Simulation summary

Task: estimate the a Pourbaix diagram (r2SCAN, with tabulated energies of ions and oxides) result for AlRh5Ti2 (space group Pbam, no. 55) (pH: 1).
Answer: thermodynamic driving force for aqueous decomposition at pH 1 and a potential of 0.3 V 1.23 eV per atom, atomic fraction lost to dissolution or gas evolution at pH 1 and 0.3 V (excluding O and H) 38 % and Pilling–Bedworth ratio for the O-containing solids formed at pH 1 and 0.3 V 0.0